DFT-PBEsol gives W2MoGe2Si4 (space group Cm, no. 8) a formation energy of -0.32 eV/atom. MACE-MPA-0 (machine-learned potential) predicts that AgCuSnSe3 (space group Cm, no. 8) (+0.75% strain applied along the [100] axis) has a volume of 26.2 Å³/atom. DFT-PBE gives defect chalcopyrite CdGa2S4 a hole mass (harmonic mean over directions) of 0.519 m_e. Experiment gives it a hole mass of 0.59 m_e (single crystal, 10 K, analysis of measured exciton spectra). DFT-PBE predicts that Pt7Ge2Si2 (space group P3m1) has a density of states within about 0.4 eV of the Fermi level of 0.260 states/eV per atom. DFT-PBEsol gives Ge3TiO8 (space group C2/m) a formation energy of -2.11 eV/atom. PW91 gives Ba2BiNbO6 (space group P4/mmm, no. 123) a density of states within about 0.2 eV of the Fermi level of 0.108 states/eV per atom. PET-OMat-S (machine-learned potential) predicts that WHf2SiO8 (space group P3m1, no. 156) (8 GPa) has a volume of 24.4 Å³/atom. DFT-PBE gives Hf2TaCN2 (space group Pm) (remark: doubtful: it includes the strain energy of another functional's geometry) a formation energy of -1.32 eV/atom. DFT-PBEsol gives ordered Sn0.25Si0.25Ge0.5 (space group P-4m2, no. 115) (+3.6% strain applied along the [001] axis) a volume of 26.2 Å³/atom. DFT-PBE predicts that Cd2Zn5O7 (space group R3m, no. 160) has a formation energy of -1.27 eV/atom. rigid-ion Morse (force field) predicts that Ruddlesden-Popper Sr2SnO4 (space group I4/mmm) (+2% biaxial strain in the (001) plane, other dimensions held) has an energy relative to the unstrained cell of 9.417 meV/atom and a mean in-plane stress, positive in tension of 4.736 GPa. DFT (LDA) gives CrSi4NbN6 (space group P-3m1, no. 164) a density of states within about 0.4 eV of the Fermi level of 0.365 states/eV per atom, a spin polarisation near the Fermi level of 38.70 % and a largest spin moment on one atom of 2.987 μB.